PBE gives AuAlO₂ (gold aluminum oxide) (R3̄m, No. 166) (under an applied pressure of 6 GPa) (remark: doubtful) a mean density of states in a window of roughly ±0.2 eV centred on E_F of 0.042 states/eV per atom. PBEsol predicts that Co2PtNi (Cmmm) (-0.75% uniaxial strain along [001]) has a mean density of states in a window of roughly ±0.2 eV centred on E_F of 1.093 states/eV per atom, an average band velocity magnitude at E_F of 3.237 10⁵ m/s, a spin polarization P close to the Fermi level of -66.61 %, a largest atomic spin magnetic moment of 1.686 μ_B, an energy relative to the unstrained structure of 0.794 meV per atom and a stress along the uniaxial loading direction (positive for tension) of -2.989 GPa. PBEsol+SOC predicts that body-centered cubic Mo has a mean density of states in a window of roughly ±0.2 eV centred on E_F of 0.615 states/eV per atom, an average band velocity magnitude at E_F of 8.002 10⁵ m/s, a G_VRH of 128.8 GPa, an E_VRH of 334.9 GPa, a c11 of 496.4 GPa and a c12 of 170.8 GPa. Experimentally, it has a shear modulus of 123 GPa (treated as isotropic solid), a Young's modulus of 331 GPa (wire), a C11 of 460 GPa (bcc, single crystal, 298 K) and a C12 of 163 GPa (body-centered cubic, quoted earlier experiment). LDA predicts that the Mn-Fe-Ni compound MnFe₂Ni₃ (P2/m, No. 10) ((001) biaxial strain, ε = -0.75%) has a mean density of states in a window of roughly ±0.2 eV centred on E_F of 1.182 states/eV per atom, a spin polarization P close to the Fermi level of 22.32 % and a largest atomic spin magnetic moment of 2.243 μ_B. SCAN gives the La-Y-Au-Bi compound LaYAu₂Bi₄ (P4mm, No. 99) a mean density of states in a window of roughly ±0.2 eV centred on E_F of 0.398 states/eV per atom. r2SCAN gives CsCl-type AuLu a mean density of states in a window of roughly ±0.2 eV centred on E_F of 0.463 states/eV per atom and an average band velocity magnitude at E_F of 7.726 10⁵ m/s. LDA predicts that VSnS₄ (vanadium tin sulfide) (P2/m, No. 10) has a mean density of states in a window of roughly ±0.2 eV centred on E_F of 0.483 states/eV per atom, a spin polarization P close to the Fermi level of 35.74 % and a largest atomic spin magnetic moment of 0.582 μ_B. PBE predicts that the Ti-Mo compound TiMo₇ (C2/m, No. 12) has a mean density of states in a window of roughly ±0.2 eV centred on E_F of 0.494 states/eV per atom. PBE predicts that TiNbSiGe (Pmmm, No. 47) has a mean density of states in a window of roughly ±0.2 eV centred on E_F of 0.511 states/eV per atom. PBE predicts that Pt3Zn3Ga2 (Pmm2) has a mean density of states in a window of roughly ±0.2 eV centred on E_F of 0.327 states/eV per atom. LAK gives HfZr3N4 (C2/m) (-3% uniaxial strain along [100]) a mean density of states in a window of roughly ±0.2 eV centred on E_F of 0.300 states/eV per atom. r2SCAN predicts that ZrWN (zirconium tungsten nitride) (Cm, No. 8) (at the lattice parameters of TiWN) has a mean density of states in a window of roughly ±0.2 eV centred on E_F of 0.276 states/eV per atom. TPSS predicts that the Ru-Cu-Al compound RuCuAl₂ (P4/mmm, No. 123) has a mean density of states in a window of roughly ±0.2 eV centred on E_F of 0.293 states/eV per atom and an average band velocity magnitude at E_F of 6.708 10⁵ m/s. PBEsol gives the Tb-Co-Ni compound TbCo₂Ni₃ (Cmmm, No. 65) ((100) biaxial strain, ε = -2%) a mean density of states in a window of roughly ±0.2 eV centred on E_F of 1.780 states/eV per atom, a spin polarization P close to the Fermi level of -66.66 %, a largest atomic spin magnetic moment of 5.782 μ_B, an energy relative to the unstrained structure of 9.070 meV per atom and a mean in-plane normal stress in the tension-positive convention of -5.905 GPa. PBEsol gives the Co-Cu-Ti compound CoCu₂Ti (P4mm, No. 99) (remark: doubtful) a mean density of states in a window of roughly ±0.2 eV centred on E_F of 0.564 states/eV per atom. r²SCAN+D3(BJ) predicts that SbAs (R3m, No. 160) ([112̄0]–[0001] shear strain: +3%) has a mean density of states in a window of roughly ±0.2 eV centred on E_F of 0.067 states/eV per atom, an energy relative to the unstrained structure of 3.071 meV per atom and a σ_shear of 1.291 GPa. r²SCAN+rVV10 predicts that ZrWS₄ (zirconium tungsten sulfide) (P2/m, No. 10) (under an applied pressure of 1.5 GPa) has a mean density of states in a window of roughly ±0.2 eV centred on E_F of 0.506 states/eV per atom. revPBE predicts that PdIn (R-3m) has a mean density of states in a window of roughly ±0.2 eV centred on E_F of 0.387 states/eV per atom and an average band velocity magnitude at E_F of 8.380 10⁵ m/s. MS2 gives Ag (C2/m, No. 12) ((001) biaxial strain, ε = +2.4%) a mean density of states in a window of roughly ±0.2 eV centred on E_F of 0.275 states/eV per atom and an average band velocity magnitude at E_F of 13.92 10⁵ m/s. r²SCAN+rVV10 gives delta-Al3Ni2 (P-3m1) a mean density of states in a window of roughly ±0.2 eV centred on E_F of 0.244 states/eV per atom. BLYP gives NbSi₄C₅ (I4̄m2, No. 119) (+1% [001] uniaxial strain) a mean density of states in a window of roughly ±0.2 eV centred on E_F of 0.354 states/eV per atom. SCAN predicts that Cu6AlSn (Pmm2) has a mean density of states in a window of roughly ±0.2 eV centred on E_F of 0.266 states/eV per atom. PBE predicts that HgSnSe₂ (mercury tin selenide) (R3̄m, No. 166) has a mean density of states in a window of roughly ±0.2 eV centred on E_F of 0.405 states/eV per atom and an average band velocity magnitude at E_F of 6.346 10⁵ m/s. PBE predicts that MoReS₄ (molybdenum rhenium sulfide) (P6̄m2, No. 187) has a mean density of states in a window of roughly ±0.2 eV centred on E_F of 0.605 states/eV per atom.